Simulation summary

According to r2SCAN, SrBiMnFeO5 (space group P4/nmm) has a volume of 13 Å³/atom. At the r2SCAN level, Y2HfO5 (space group Pnma) shows a density of 6.39 g/cm³ and a cohesive energy of 7.40 eV/atom. At the r2SCAN+U level, Al3CrO6 (space group P-31c) shows a shear modulus of 146 GPa and a Young's modulus of 365 GPa. At the r2SCAN level, Co7PtB (space group F-43m) shows a density of 10.51 g/cm³, an energy above competing phases of 174 meV/atom, a cohesive energy of 4.94 eV/atom and a states at Fermi level of 0.61 per eV per atom. According to r2SCAN, LiAg2F6 (space group C2/c) has a magnetic moment of 0.0 μB/atom. According to r2SCAN+U, Sr2V2O5 (space group Pnma) has a largest altermagnetic splitting of 0.02 eV, a mean altermagnetic splitting of 0.001 eV and a lead of the best altermagnetic order over the best other of 0.0 meV per magnetic atom. At the r2SCAN level, half-Heusler ThNiSn shows a formation energy of -0.7 eV/atom. According to BEEF-vdW, ScMo(BO3)2 (space group C2/c) has a volume of 10 Å³/atom. At the r2SCAN+U level, CoFe3V2O10 (space group P1) shows a largest atomic moment of 3.93 μB, a magnetisation of 0.07 T and a lead of parallel spins over the best other order of -101 meV per magnetic atom. At the r2SCAN level, the (101) surface of CrCoSi (space group Pnma) shows a surface energy of 2.3 J/m2. At the r2SCAN+U level, Cu2ThO4 (space group I41/a) shows a density of 8.42 g/cm³. According to r2SCAN+rVV10, Ni2TeS2 (space group Pmma) has a largest atomic moment of 0.70 μB, a magnetisation of 0.02 T and a size of the spin polarisation at Fermi level of 36 %. According to r2SCAN, Mg2V3O8(0001) surface (space group P63mc) (remark: may be polar) has a surface energy of 1.2 J/m2. At the r2SCAN level, Sr5Ga3TiTa3O18 (space group P3) shows a magnetic moment of 0.0 μB/atom. At the r2SCAN level, iron germanide (space group P4/mmm) shows a magnetic moment of 0.0 μB/atom. Experiment gives FeGe (cubic B20, P213) a saturation moment per atom of 0.5 μB. At the r2SCAN+rVV10 level, UReO6 (space group P212121) shows a theoretical band gap of 0.4 eV.